DFT results

| Crystal | Symmetry | System | Theory | Remark | Result | lab value |
|---|---|---|---|---|---|---|
| Sr2PbS3 | P-3m1 | - | r2SCAN | doubtful | average lattice thermal conductivity at room temperature 1.836 W/m·K; κL along the c axis at room temperature 1.521 W/m·K; direction-averaged lattice contribution to the thermal conductivity at room temperature with every element isotopically pure 1.840 W/m·K | - |
| Hf3N4 | Fd-3m | - | PET-MAD-S 1.6 (machine-learned potential) | - | average lattice thermal conductivity at room temperature 20.63 W/m·K; direction-averaged lattice contribution to the thermal conductivity at room temperature with every element isotopically pure 20.78 W/m·K | - |
| delafossite YCuO2 | R-3m, rhombohedral | +1.6% (0001) biaxial strain | PET-OMAD-S+D3(BJ) (machine-learned potential) | - | average lattice thermal conductivity at room temperature 16.39 W/m·K; κ_lat ⊥ c at room temperature 15.12 W/m·K; κL along the c axis at room temperature 18.92 W/m·K; direction-averaged lattice contribution to the thermal conductivity at room temperature with every element isotopically pure 16.54 W/m·K | - |
| AlBN2 | Pmc21, orthorhombic | - | PET-OMat-S (machine-learned potential) | - | average lattice thermal conductivity at room temperature 52.10 W/m·K; direction-averaged lattice contribution to the thermal conductivity at room temperature with every element isotopically pure 52.87 W/m·K | - |
| MgO2 | Pa-3, cubic | -1% (001) biaxial strain | PET-OMat-S (machine-learned potential) | - | average lattice thermal conductivity at room temperature 30.19 W/m·K; direction-averaged lattice contribution to the thermal conductivity at room temperature with every element isotopically pure 31.54 W/m·K | - |
| ordered AlAs0.5Sb0.5 | Pmn21, orthorhombic | at 4.5 GPa | PET-OMAD-S (machine-learned potential) | - | average lattice thermal conductivity at room temperature 15.36 W/m·K; direction-averaged lattice contribution to the thermal conductivity at room temperature with every element isotopically pure 15.50 W/m·K | - |
| wurtzite GaN | - | [1-100] axis strained uniaxially by -2.4% | PET-MAD-S 1.6 (machine-learned potential) | - | average lattice thermal conductivity at room temperature 228.7 W/m·K; κ_lat ⊥ c at room temperature 227.7 W/m·K; κL along the c axis at room temperature 230.8 W/m·K; direction-averaged lattice contribution to the thermal conductivity at room temperature with every element isotopically pure 309.8 W/m·K | GaN (P63mc): thermal conductivity = 2 W/(cm K) (single crystal, 1e+18 carriers per cm³, in the basal plane, 298 K, n-type, laser flash), thermal conductivity = 2 W/(cm K), or 200 W/(m K) (single crystal, 1e+18 carriers per cm³, along c, 298 K, n-type, laser flash); unstrained GaN (wurtzite, P63mc): thermal conductivity = 2 W/(cm K) |
| příbramite (CuSbSe2) | Pnma, orthorhombic | - | PBEsol | doubtful | average lattice thermal conductivity at room temperature 1.440 W/m·K; direction-averaged lattice contribution to the thermal conductivity at room temperature with every element isotopically pure 1.444 W/m·K | thermal conductivity = 1.49 W/(m K) (300 K) |
| ordered Mg0.75Zn0.25O | P3m1, trigonal | - | r2SCAN | - | average lattice thermal conductivity at room temperature 43.00 W/m·K; κ_lat ⊥ c at room temperature 53.27 W/m·K; κL along the c axis at room temperature 22.47 W/m·K; direction-averaged lattice contribution to the thermal conductivity at room temperature with every element isotopically pure 46.85 W/m·K | - |
| AlGaSb2 | R3m | 2 + 2 superlattice | PET-MAD-S 1.6 (machine-learned potential) | - | average lattice thermal conductivity at room temperature 34.70 W/m·K; κ_lat ⊥ c at room temperature 37.77 W/m·K; κL along the c axis at room temperature 28.57 W/m·K; direction-averaged lattice contribution to the thermal conductivity at room temperature with every element isotopically pure 35.27 W/m·K | - |
| Lu2O3 | R-3 | - | PET-OMAD-S+D3(BJ) (machine-learned potential) | - | average lattice thermal conductivity at room temperature 1.862 W/m·K; κ_lat ⊥ c at room temperature 2.090 W/m·K; κL along the c axis at room temperature 1.406 W/m·K; direction-averaged lattice contribution to the thermal conductivity at room temperature with every element isotopically pure 1.862 W/m·K | Lu2O3 (bixbyite, Ia-3): thermal conductivity = 12.5 W/(m K) (303 K, undoped), thermal conductivity = 12.2 W/(m K) (298 K, undoped) |
| KMg2Cd2As3 | R-3m, rhombohedral | - | r2SCAN | - | average lattice thermal conductivity at room temperature 1.829 W/m·K; κ_lat ⊥ c at room temperature 2.274 W/m·K; κL along the c axis at room temperature 0.939 W/m·K; direction-averaged lattice contribution to the thermal conductivity at room temperature with every element isotopically pure 1.841 W/m·K | - |
| PtGeSe | Pca21, orthorhombic | - | PET-MAD-S 1.6 (machine-learned potential) | - | average lattice thermal conductivity at room temperature 15.18 W/m·K; direction-averaged lattice contribution to the thermal conductivity at room temperature with every element isotopically pure 15.60 W/m·K | - |
| c-BN | - | [001] axis strained uniaxially by -1.2% | PET-MAD-S 1.6 (machine-learned potential) | - | average lattice thermal conductivity at room temperature 891.1 W/m·K; κ_lat ⊥ c at room temperature 887.4 W/m·K; κL along the c axis at room temperature 898.6 W/m·K; direction-averaged lattice contribution to the thermal conductivity at room temperature with every element isotopically pure 1787 W/m·K | unstrained BN (cubic, F-43m): thermal conductivity = 6 W/(cm K) (polycrystal), thermal conductivity = 740 W/(m K) (296 K), thermal conductivity = 749 W/(m K) (300 K) |
| tetragonal HfO2 | - | at 7.5 GPa | PET-OMat-S+D3(BJ) (machine-learned potential) | - | average lattice thermal conductivity at room temperature 6.968 W/m·K; κ_lat ⊥ c at room temperature 7.373 W/m·K; κL along the c axis at room temperature 6.158 W/m·K; direction-averaged lattice contribution to the thermal conductivity at room temperature with every element isotopically pure 6.978 W/m·K | HfO2 (phase not stated) at ambient pressure: thermal conductivity = 1.7 W/(m K) (typical insulator ceramic), thermal conductivity = 1.14 W/(m K) (298 to 698 K) |
| BeAg2SnS4 | I-42m | - | PBEsol | doubtful | average lattice thermal conductivity at room temperature 1.276 W/m·K; κL along the c axis at room temperature 0.930 W/m·K; direction-averaged lattice contribution to the thermal conductivity at room temperature with every element isotopically pure 1.286 W/m·K | - |